- chalcopyrite-type CuPN$_2$: HSE12s calculated direct band gap 4.031 eV
- HgP$_2$ (P6$_3$/mmc, No. 194): HSE06+D3(BJ) calculated direct band gap 0.211 eV, shear modulus (VRH average) 23.73 GPa, aggregate Young's modulus Y (VRH) 58.60 GPa, elastic stiffness constant C$_{11}$ 126.7 GPa, elastic stiffness constant C$_{12}$ 21.03 GPa, elastic stiffness constant C$_{13}$ 10.50 GPa
- ordered In$_{0.8}$Ga$_{0.2}$P (R3m, No. 160): revTPSS calculated direct band gap 0.604 eV; vs measured: In0.8Ga0.2P (alloy, F-43m): band gap 1.54 eV (single crystal, 300 K, direct, absorption)
- ZrMo2O8 (Pmn21), +1% uniaxial strain along [001]: HSE06 hybrid DFT calculated direct band gap 4.798 eV
- LiZnP (F$\bar{4}$3m, No. 216), -3% biaxial strain in the (111) plane: mBJ calculated direct band gap 2.731 eV
- ZnHfO$_3$ (Pnma, No. 62): HSE06 hybrid DFT calculated direct band gap 4.719 eV
- FrInO$_2$ (I$\bar{4}$2d, No. 122), -1% uniaxial strain along [100]: DFT (PBEsol) calculated direct band gap 1.728 eV
- Cu$_2$GaBS$_4$ (I$\bar{4}$, No. 82), +4.5% uniaxial strain along [100]: r2SCAN+SOC calculated direct band gap 2.050 eV
- tetragonal scheelite BiVO$_4$ (I4$_1$/a, No. 88), +2% uniaxial strain along [001]: evGW0@r2SCAN calculated direct band gap 3.880 eV
- InTaO$_4$ (C2/m, No. 12): HSE03 calculated direct band gap 5.373 eV
- ordered Mg$_{0.75}$Zn$_{0.25}$O (P4/mmm, No. 123), -1.5% uniaxial strain along [100]: r2SCAN+D4 calculated direct band gap 4.374 eV
- ZnAl2O4 spinel (Fd-3m), -0.75% uniaxial strain along [111]: DD-PBE0 calculated direct band gap 7.353 eV
- Y$_2$GeMoO$_8$ (I$\bar{4}$, No. 82): DD-RSH-CAM calculated direct band gap 5.434 eV
- Cd$_2$P$_2$O$_7$ (C2/m, No. 12): GW (G0W0@HSE06) calculated direct band gap 6.776 eV
- ordered PbS$_{0.5}$Se$_{0.25}$Te$_{0.25}$ (P4mm, No. 99), +1.5% uniaxial strain along [100]: HSE06 hybrid DFT calculated direct band gap 0.881 eV, strain energy per atom 1.142 meV per atom, axial stress under uniaxial loading (tensile positive) 0.825 GPa
- In$_3$Al$_3$P$_5$Bi (Cm, No. 8): HSE06 hybrid DFT calculated direct band gap 1.073 eV
- ilmenite-type MgGeO$_3$ (R$\bar{3}$, No. 148): r2SCAN+D3(BJ)-ATM calculated direct band gap 5.056 eV; vs measured: MgGeO3 (Pbca): optical gap 5.68 eV (polycrystal, 295 K, diffuse reflectance)
- ordered CsK$_{0.5}$Rb$_{0.5}$AuP (Pm, No. 6), at 4 GPa: MGGAC calculated direct band gap 1.180 eV
- LaYCu$_2$S$_4$ (P$\bar{3}$m1, No. 164): optB88-vdW calculated direct band gap 2.166 eV
- Rb$_2$Li$_2$CaZnSe$_4$ (C222, No. 21), +1.12% shear strain between [010] and [001]: DFT (PBEsol) calculated direct band gap 2.314 eV
- La$_4$Se$_3$O$_4$ (Amm2, No. 38), -0.8% biaxial strain in the (010) plane: DFT (PBEsol) calculated direct band gap 1.133 eV; vs measured: unstrained La4Se3O4 (Amm2): band gap 1.89 eV (diffuse reflectance)
- cristobalite-type AlPO$_4$ (I$\bar{4}$, No. 82), +0.75% uniaxial strain along [100]: HSE06 hybrid DFT calculated direct band gap 7.492 eV, strain energy per atom 0.011 meV per atom, axial stress under uniaxial loading (tensile positive) 0.416 GPa
- ordered AlP$_{0.5}$As$_{0.5}$ (P$\bar{4}$m2, No. 115), at 2 GPa: HSE12s calculated direct band gap 2.072 eV
- In$_6$WO$_{12}$ (R$\bar{3}$, No. 148), -3% biaxial strain in the (0001) plane: r2SCAN meta-GGA calculated direct band gap 2.848 eV